DFT results

Within BEEF-vdW, C15 HfV2 in Fd-3m is found to have an atomic volume of 16.4 Å^3/atom. When it is measured, the volume is 16.54 Å³/atom (diffraction).

Within B3LYP, bixbyite lutetium oxide is found to have an atomic volume of 14.4 Å^3/atom. Measurements on Lu2O3 (Ia-3) find a volume of 14.04 Å³/atom (diffraction).